Within r2SCAN+D3(BJ), a (010) slab of MgBe₂Te₃ (space group Cc) (18.9 Å thin film) is found to have a calculated bandgap energy of 2.41 eV.

The (010) surface of CoPTe (space group P21/c) (11.5 Å film) was studied in HSE06, where its calculated bandgap energy equals 0.18 eV.

CsNaPo (space group P4/nmm) was studied in TASK, where its calculated bandgap energy equals 3.72 eV.

A (100) film of AgCu₄Al₂ (thickness ≈ 8 Å, indices referred to the ordered cell) was studied in HISS, where its calculated bandgap energy equals 0.00 eV.

When bulk Cd2ZnSe3 (alloy, P63mc) is measured, the band gap is 1.99 eV (295 K, photoluminescence). A (101̄0) slab of Cd₂ZnSe₃ (space group P31m) (12.6 Å thin film) was studied in PBEsol, where its calculated bandgap energy equals 1.41 eV.

Within HSE06, the (110) surface of TaMo3 (space group Fm-3m) (13.4 Å film) is found to have a calculated bandgap energy of 0.00 eV.

A (100) slab of CoPd₅ (space group Cmmm) (5.7 Å thin film) was studied in HSE06, where its calculated bandgap energy equals 0.00 eV.

Within r2SCAN, a (110) slab of ScZrN₂ (space group P4/mmm) (11.3 Å thin film) is found to have a calculated bandgap energy of 0.00 eV.